First-principles data

DFT (LDA) gives BaZnIn6 (space group #123) a density of electronic states g(E) within roughly 0.4 eV on either side of the Fermi level of 0.317 states/eV per atom.
DFT-HSE06 predicts that a neutral In antisite on the Al site (In(Al)) in InAlB2P4 (space group #25) (32 atoms/cell) has a calculated largest eigenvalue gap in the neighborhood of the Fermi level of 1.153 eV and a calculated HOMO-LUMO gap of 1.153 eV.
DFT-HSE06 gives the (001) surface of Au2Cu (space group I4/mmm) (5.7 Å film) (remark: doubtful: the k-mesh, or the interpolation on it, may be too coarse) a work function φ of 4.77 eV.
DFT (LDA) gives Cu-site Li (Li(Cu)) in Cu2In2Sb (space group #12) (1 in every 12 substituted) a density of electronic states g(E) within roughly 0.4 eV on either side of the Fermi level of 0.352 states/eV per atom.
DFT (LDA) predicts that a (100) slab of YMnPdSi2 (with a thickness of about 8 Å) has a net spin moment of 0.49 μ_B/atom.
DFT-HSE06 gives S-site Cl (Cl(S)) in Cd2Hg2SSe3 (space group #156) (1 in every 4 substituted) a calculated largest eigenvalue gap in the neighborhood of the Fermi level of 0.333 eV and a calculated HOMO-LUMO gap of 0.000 eV.
DFT-PBEsol gives the (11-20) surface of NiAuAgIn2 (space group P3m1) (6.6 Å film) a density of electronic states g(E) within roughly 0.2 eV on either side of the Fermi level of 0.621 states/eV per atom.
PET-OMAD-S (machine-learned potential) gives Lu3Te2SeH3 (space group #155) a bulk modulus B_0 of 65 GPa.
DFT-r2SCAN predicts that CaP2 (space group #11) has a VRH Poisson's ratio of 0.244, a speed of sound (longitudinal, polycrystalline) of 6.248 km s⁻¹, a polycrystalline transverse sound velocity of 3.636 km s⁻¹ and a Debye temperature from elastic constants of 439.5 K.
DFT-r2SCAN gives SrNi4In2(101) surface (space group #140) (thickness t = 8.3 Å) a density of electronic states g(E) within roughly 0.2 eV on either side of the Fermi level of 0.797 states/eV per atom.
PBEsol+DMFT predicts that FeMn5Pt4 (space group Amm2) has a largest local d moment surviving at long times in the paramagnet of 3.849 Bohr magnetons and a largest instantaneous d-shell moment m_inst of 3.966 Bohr magnetons.
GW (G0W0@r2SCAN) gives Br-site Cl (Cl(Br)) in hexagonal lanthanum bromide (1 in every 18 substituted) a calculated largest eigenvalue gap in the neighborhood of the Fermi level of 5.937 eV and a calculated HOMO-LUMO gap of 5.937 eV. In experiments on undoped LaBr3 (P63/m), the optical gap is 5.4 eV (10 K, synchrotron luminescence excitation spectra).
DFT-PBEsol predicts that Al-site In (In(Al)) (2-fold site) in FeAl5 (space group #140) (1 in every 40 substituted) has a substitutional energy of 0.93 eV.
MS0 gives Mg4IrRh3 (space group #166) a density of electronic states g(E) within roughly 0.4 eV on either side of the Fermi level of 0.676 states/eV per atom.
DFT-HSE06 predicts that a neutral Ge antisite on the Al site (Ge(Al)) in Co2Al2Ge (space group #164) (30-atom cell, μ_i = μ_i(pure element)) (remark: doubtful: it includes the strain energy of another functional's geometry) has an energy of formation of 0.19 eV.
DFT-PBEsol predicts that CaH2PbO2Br2(010) surface (space group #8) (thickness t = 5.8 Å) has a calculated minimum vertical band gap of 3.249 eV.
DFT-PBEsol gives Zr4PtSi(101) surface (space group #124) (thickness t = 4.2 Å) a surface energy γ of 1.97 J/m^2.
DFT-PBEsol gives the (100) surface of CaZn2GaAl (space group I-4m2) (4.1 Å film) a density of electronic states g(E) within roughly 0.2 eV on either side of the Fermi level of 0.740 states/eV per atom.
DFT-HSE06 predicts that Ir substituting for Sr in SrCu2O2 (space group I41/amd) (10% Ir) (remark: doubtful) has a calculated largest eigenvalue gap in the neighborhood of the Fermi level of 1.215 eV. When undoped SrCu2O2 (tetragonal, I41/amd) is measured, the optical gap is 3.3 eV (direct, approximate).
DFT-PBEsol gives NaDySe2 (space group #166) a density of electronic states g(E) within roughly 0.2 eV on either side of the Fermi level of 1.502 states/eV per atom, a mean magnitude of the group velocity on the Fermi surface of 0.461 10⁵ m/s, a spin polarisation in the vicinity of the Fermi level of -99.38 % and a largest atomic spin magnetic moment of 4.799 Bohr magnetons.
r2SCAN-L gives Mg-site Cu (Cu(Mg)) in magnesium indium oxide (space group #74) (1 in every 4 substituted) (remark: doubtful: the result may owe much to the strain of another method's geometry) a calculated largest eigenvalue gap in the neighborhood of the Fermi level of 0.380 eV and a calculated HOMO-LUMO gap of 0.000 eV.
DFT-r2SCAN predicts that Ca2YCu4Ge4 (space group C2/m) has an a-axis lattice constant of 7.904 Å, a unit cell dimension b of 13.84 Å and a length of lattice vector c of 4.234 Å.
DFT-r2SCAN gives Fe2Pd3Ni(100) surface (space group #12) (thickness t = 7.9 Å) a work function φ of 4.13 eV.
DFT-PBEsol predicts that an isolated sheet of Sb2SSeTe has an a-axis lattice constant of 4.036 Å, a unit cell dimension b of 6.982 Å and a z_max − z_min of the atomic positions of 6.978 Å.